First-principles data

| formula | space group | case | observed | functional | remark | result |
|---|---|---|---|---|---|---|
| monoclinic S3 Zr2(010) slab | C2/m | 5.4 Å thin film | - | HSE | doubtful: it includes the strain energy of another functional's geometry | surface energy 0.6 J/m² |
| monoclinic potassium nitrite(010) slab | P2_1/c | 14.3 Å thin film | - | HSE | - | mean distance to the nearest neighbour 1.619 Å; distance between the film's outermost nuclei 12.67 Å; shortest distance between two atoms 1.238 Å |
| Sr2MgTeO6 | C2/m | Cl substituting for O (5-fold site), 1 in 24 | - | HSE | - | theoretical widest gap near the Fermi level 2.360 eV; theoretical gap between filled and empty levels 1.042 eV; net spin moment of the cell 1 μB; largest spin moment on one atom 0.151 μB |
| wolframite-type manganese tungstate | - | - | a = 4.83, b = 5.76, c = 4.994 Å (X-ray diffraction, on the paper's own axes) | r²SCAN | - | lattice constant a 4.787 Å; lattice constant b 5.755 Å; lattice constant c 5.004 Å |
| AgSO4 | I-4 | - | - | vdW-DF2 | - | density of states within about 0.4 eV of the Fermi level 0.408 states/eV per atom |
| hexagonal As1 Sb3 Zr5 | P6_3/mcm | In_Sb center, site fraction 1/12 | - | HSE | - | substitution energy 0.4 eV |
| hexagonal As1 Mo1 Ni1(10-10) slab | P-62m | 15.5 Å thin film | - | HSE | doubtful: it includes the strain energy of another functional's geometry | surface energy 1.9 J/m² |
| triclinic Mg11 Ni1 Sr1 | P-1 | neutral Ni_i center, 26-site supercell | - | r²SCAN | - | largest shift of a host atom 1.049 Å |
| orthorhombic Hf1 Si1 W1 | Pnma | Al_Si center, site fraction 1/8 | - | LDA | - | density of states within about 0.4 eV of the Fermi level 0.368 states/eV per atom |
| trigonal Cu1 Pt2 Si2 Sr1(10-10) slab | P-3m1 | 14.4 Å thin film | - | GGA-PBEsol | - | work function 4.5 eV |
| cubic vanadium | Pm-3n | - | - | optPBE-vdW | - | density of states within about 0.4 eV of the Fermi level 1.473 states/eV per atom |
| tetragonal Ba2 Hf1 O4(001) slab | I4/mmm | 13.3 Å thin film | - | MACE-MPA-0 (machine-learned potential) | - | surface energy 0.5 J/m² |
| orthorhombic Ir5 Nb3 Ta1 | Imm2 | - | - | HSE | - | volume 16 Å³ per atom |
| monoclinic mercury(II) cyanamide | P2_1/c | Sb_Hg center, site fraction 1/8 | - | LDA | doubtful: it includes the strain energy of another functional's geometry | substitution energy 0.5 eV |
| monoclinic Ag1 Cu3 P4 Se4 | Pm | - | - | r²SCAN | - | density 5.069 g/cm³; mean distance to the nearest neighbour 2.247 Å; lattice constant a 5.556 Å; lattice constant b 3.707 Å; lattice constant c 11.74 Å; β of the conventional cell 90.80 ° |
| CsRbCd2P2 | P-3m1 | C substituting for P, 1 in 8 | - | r²SCAN | - | substitution energy 4.7 eV |
| orthorhombic Ga1 In1 S4 Sr1 | I222 | - | - | r²SCAN | - | median energy of the optical transitions 6.490 eV; energy of mixing from SrIn2S4 and SrGa2S4 in the I422 structure 2.866 meV/atom |
| Hf2NbCr2C5 | R3m | neutral Nb vacancy, 40-atom cell | - | r²SCAN | doubtful: the cells may differ in a second way, such as a distortion that only some of them made, so their differences needn't come from the stated change | net spin moment of the cell 12.57 μB |
| hexagonal Mg3 Zr4(0001) slab | P6_3/m | 7.5 Å thin film | - | r²SCAN+rVV10 | - | surface energy 1.5 J/m² |
| monoclinic Co2 Cu1 Fe2 Pt4 | C2/m | - | - | MACE-MPA-0 (machine-learned potential) | - | shear modulus (Hill average) 74.57 GPa; Young's modulus (Hill average) 198.8 GPa; highest zone-centre vibration of the computed cell 205.5 cm⁻¹; energy of mixing from Fe3Co2Pt4 and Cu3Co2Pt4 in the C2/m structure 12.98 meV/atom; Poisson's ratio (Hill average) 0.333; longitudinal speed of sound in a polycrystal 4.530 km/s |
| tetragonal Ag8 Ge1(100) slab | I4/mmm | 17.2 Å thin film | - | HSE | doubtful: it includes the strain energy of another functional's geometry | surface energy 0.9 J/m² |
| Y2Pd4CuGa3 | P-4m2 | neutral Ga-on-Cu antisite, 40-atom cell | - | GGA-PBEsol | - | density of states within about 0.4 eV of the Fermi level 0.534 states/eV per atom |
| tetragonal As2 Ni4 Sb1 Sr1 | P4/mmm | neutral Ni_As center, 32-site supercell | - | SOGGA | - | density of states within about 0.4 eV of the Fermi level 0.788 states/eV per atom |
| YFe2O4 | P2/m | Ga substituting for Fe, 1 in 8 | - | r²SCAN+rVV10 | doubtful: the moment doesn't fit the electron count, so bands are partly filled on this k-mesh | net spin moment of the cell 4.853 μB; largest spin moment on one atom 3.702 μB |
| trigonal C1 Mo1 N4 Nb4 | P3m1 | - | - | LDA | - | density of states within about 0.4 eV of the Fermi level 0.199 states/eV per atom |
| cubic Ba1 F6 Rb1 Rh1 | F-43m | - | - | GGA-PBEsol | - | mean electronic relative permittivity 2.686; long-wavelength refractive index (mean over directions) 1.639; birefringence (extraordinary less ordinary index) 0.000 |
| tetragonal Ba2 Ga1 Pd1 Rh1(101) slab | P4/nmm | 8.5 Å thin film | - | HSE12 | - | density of states within about 0.2 eV of the Fermi level 0.401 states/eV per atom |
| NbSnS3Se | P3m1 | - | - | vdW-DF-cx | - | density of states within about 0.4 eV of the Fermi level 0.356 states/eV per atom |
| tetragonal Ag1 I2 Rb1(100) slab | I-4m2 | 6.7 Å thin film | - | HSE | doubtful: the cell's symmetry or starting geometry may have kept it from a lower structure | theoretical band gap 2.9 eV |
| KH2N | P21212 | - | KH2N (P21/m): density = 1.59 g/cm³ | GGA-PBEsol | - | lattice constant a 4.596 Å; lattice constant b 5.264 Å; lattice constant c 4.170 Å; density 1.815 g/cm³; mean distance to the nearest neighbour 1.442 Å; shortest distance between two atoms 1.036 Å |
| trigonal Al2 C2 V3 W1 | P3m1 | - | - | PET-OMAD-S (machine-learned potential) | - | bulk modulus 177 GPa |
| monoclinic As2 Ge3 P1 | C2/m | 2D form, thickness of 2 layers | - | HSE12s | - | theoretical band gap 1.6 eV |